Calculated properties

DFT (PBEsol) gives tetragonal BaTiO3 (P4mm) (-1% biaxial strain in the (110) plane) an elastic strain energy of 2.625 meV/atom and an average in-plane stress (tensile positive) of -3.002 GPa.

HSE06@PBE gives GaAl<sub>2</sub>P<sub>2</sub>As (Imm2) a calculated direct band gap of 2.245 eV.

DFT (PBEsol) predicts that L10 NiFe (P4/mmm) (at 9 GPa) has a N(E) within ~0.2 eV of E<sub>F</sub> of 0.635 states/eV per atom, a mean Fermi velocity ⟨v<sub>F</sub>⟩ of 4.513 10⁵ m/s, a spin polarization ratio near the Fermi energy of -19.83 % and a maximum local spin moment of 2.439 Bohr magnetons. Experimentally, NiFe (alloy, Fm-3m) at ambient pressure has an ordered moment of 2.6 μB (for Fe, neutron diffuse scattering).

DFT (PBEsol) predicts that Sc<sub>2</sub>ZnSiO<sub>6</sub> (P2<sub>1</sub>/c) has an a-axis length of 4.941 Å, a b of 5.284 Å, a unit-cell parameter c of 8.766 Å, a density ρ of 4.857 g/cm³, a ⟨d<sub>NN</sub>⟩ of 1.871 Å and an interaxial angle β in the conventional cell of 123.4 °.

optB88-vdW gives LiRh2As (Fm-3m) (at 3 GPa) a volume per atom of 12.9 Å³/atom.

MACE-MPA-0+D3(BJ) (machine-learned potential) predicts that YLuTa<sub>2</sub>O<sub>8</sub> (P2) (at 3 GPa) has a volume per atom of 11.9 Å³/atom.

RPBE+D3 predicts that Li<sub>3</sub>PS<sub>4</sub> (I-42m) (+2% uniaxial strain along [110]) (remark: doubtful) has a m<sub>h</sub>* (harmonic average over directions) of 1.231 m_e.

DFT (PBEsol) gives ordered In<sub>0.25</sub>Al<sub>0.75</sub>N (P3m1) (at 5 GPa) a calculated direct band gap of 1.430 eV.

DFT (PBE) predicts that SnSi<sub>2</sub>Ge<sub>3</sub> (I-4m2) (+2% biaxial strain in the (001) plane) has an elastic strain energy of 6.751 meV/atom and an average in-plane stress (tensile positive) of 2.097 GPa.

DFT (PBE) predicts that InScO<sub>3</sub> (R3c) has a conduction-band effective mass of 0.39 m_e.

DFT (PBE) gives IrCoSi<sub>4</sub> (P4/mmm) an E<sub>form</sub> of -0.48 eV/atom.

r2SCAN meta-GGA predicts that Rb<sub>4</sub>ZnPAs (R3m) has a volume per atom of 39.7 Å³/atom.

rigid-ion Morse (force field) predicts that Si2GeO6 (C222) (+1.6% uniaxial strain along [100]) has a volume per atom of 15.0 Å³/atom.

rSCAN predicts that Cs2Pb2H3Br3 (Pmm2) has a calculated E<sub>gap</sub> of 1.17 eV.

rigid-ion Morse (force field) gives Li<sub>8</sub>TiGeO<sub>8</sub> (Amm2) (remark: without LO-TO splitting) a top zone-centre optical mode of 863 cm⁻¹.

PBE+D3 predicts that K<sub>2</sub>Si<sub>2</sub>O<sub>5</sub> (I4<sub>1</sub>/a) has a conduction-band effective mass of 0.51 m_e.